Calculated properties

r²SCAN+rVV10 gives SrAg$_{2}$GeS$_{4}$ (I222) a formation enthalpy of -0.89 eV atom⁻¹. r²SCAN+rVV10 predicts that the (101) facet of SmCo₄Sn₆ (I4̄2m) has an electron work function of 4.00 eV. DFT-r2SCAN predicts that Ti at infinite dilution in MgSi (P2$_{1}$/m) has a ΔH$_{sol}$(Ti on Mg site) of -0.73 eV, a heat of solution of titanium on the magnesium sublattice at the solubility limit of 0.91 eV and a volume change per Ti atom substituting for Mg of -10.1 Å³. DFT-r2SCAN gives the Zr$_{5}$As$_{2}$Te$_{4}$(20$\bar{1}$) surface (C2/m) (remark: on (20−1), O next to Zr, H to As and Zr) a r2SCAN activation energy for H$_{2}$O dissociation from the gas phase of 0.42 eV, an activation barrier E$_{a}$ for H$_{2}$O(ads) dissociation calculated with the r2SCAN functional of 1.20 eV and a H$_{2}$O dissociation TS energy (r2SCAN) of 0.421 eV. DFT-r2SCAN gives the Zr$_{2}$PtSi$_{2}$(110) surface (Immm) a surface energy per unit area of 2.04 J/m². r²SCAN+rVV10 predicts that the Ta$_{5}$Se$_{2}$(001) surface (I4/mmm) has an electron work function of 3.89 eV. DFT-r2SCAN predicts that Ti3Cu2 (P4/nmm) has a volume of 14.8 Å^3/atom. r²SCAN+rVV10 predicts that the Ag$_{2}$CdSnSeS$_{3}$(010) surface (Cm) (remark: perhaps lowered by a distortion) has a surface energy per unit area of 0.57 J/m². r²SCAN+rVV10 gives Nd3Pt2 (R-3) a G-modulus of 13 GPa and a tensile modulus of 38 GPa. DFT-r2SCAN predicts that Ca$_{3}$Y$_{4}$S$_{8}$ (R$\bar{3}$m) has a formation enthalpy of -2.39 eV atom⁻¹. r²SCAN+rVV10 predicts that Ba$_{2}$CuO$_{3}$ (Immm) has a mass per unit volume of 6.36 g cm⁻³, an energy above the convex hull of competing phases of -35 meV per atom and a cohesive energy E$_{c}$ of 5.09 eV atom⁻¹. DFT-r2SCAN gives SrCa$_{3}$Hf$_{4}$O$_{12}$ (Pm) a volume of 12.9 Å^3/atom. DFT-r2SCAN predicts that Y$_{4}$AsSe$_{3}$ (I4/mmm) has a G-modulus of 45 GPa and a tensile modulus of 115 GPa. DFT-HSE06 predicts that Ga$_{2}$SnTe$_{4}$ (I$\bar{4}$) has a hole Fermi surface complexity factor (HSE06) of 7.5, a smallest principal hole effective mass (HSE06) of 0.32 m_e, a m$_{h}$* in the heaviest direction (HSE06) of 2.38 m_e, a smallest HSE06 direct gap between the top two valence bands near the band edge of 0.62 eV, an assured hole Fermi surface complexity factor (HSE06) of 7.5 and an assured hole density-of-states effective mass (HSE06) of 1.71 m_e. DFT-r2SCAN predicts that the Ca$_{2}$LaHg$_{3}$(010) surface (Cmmm) has an adsorption energy of intact NH$_{3}$ (r²SCAN) of -0.78 eV. r²SCAN+U predicts that La$_{5}$Mo$_{2}$O$_{12}$ (C2) has a largest local moment of 1.04 μB and a spontaneous magnetization of 0.00 T. DFT-r2SCAN gives the Mn$_{2}$Al$_{13}$(1$\bar{1}$0) surface (P$\bar{1}$) a surface energy per unit area of 1.17 J/m². DD-r²SCANH with spin-orbit coupling predicts that MgZnSi$_{2}$As$_{4}$ (I$\bar{4}$) has a calculated energy band gap of 1.89 eV. DFT-HSE06 gives AgCuZnSnSe$_{4}$ (I$\bar{4}$) a calculated minimum direct band gap of 0.78 eV. In the lab, AgCuZnSnSe4 (alloy, I-4) shows a band gap of 1.12 eV (film). r²SCAN+rVV10 gives ThTe$_{3}$ (Cmcm) a G-modulus of 21 GPa and a tensile modulus of 53 GPa. DFT-r2SCAN gives the (101) surface of LiDy2Ir2 (Immm) a surface energy per unit area of 1.31 J/m². DFT-r2SCAN predicts that YHfN$_{2}$ (R$\bar{3}$m) has a surface energy for the energetically favored orientation and termination of 1.43 J/m² and a work function Φ for the most stable facet and termination of 1.64 eV. DFT-r2SCAN gives Mg$_{5}$Ni$_{9}$P$_{7}$ (P$\bar{6}$) a B$_{0}$ of 145 GPa. DFT-r2SCAN gives ZnAlON (Pna2$_{1}$) a B$_{0}$ of 166 GPa.